Calculated properties

| Compound | Symmetry | System | Theory | Mean atomic volume [Å³ per atom] | experimental value |
|---|---|---|---|---|---|
| AuSrAs | P63/mmc, no. 194 | - | optB88-vdW | 25 | - |
| TiPd5Sb | P4/mmm | - | LDA | 16 | - |
| Cd4Hg2TeSSe4 | Cm, no. 8 | - | Stillinger-Weber (force field) | 28 | - |
| Sc2SeS2 | Pm | - | PET-MAD-S 1.6+D3(BJ) (machine-learned potential) | 22 | - |
| fluorite-type MgH2 | - | - | PBEsol | 9 | MgH2 (P42/mnm): volume = 10.27 Å³/atom (diffraction) |
| PtCoO2 | R-3m | +1.5% biaxial strain in the (10-10) plane | PET-OMat-S (machine-learned potential) | 11 | - |
| Rb4CsI5 | Immm, no. 71 | - | PET-OMAD-S (machine-learned potential) | 50 | - |
| Al3BN4 | P-43m, no. 215 | (110)-plane biaxial strain: +1% | LDA | 9 | - |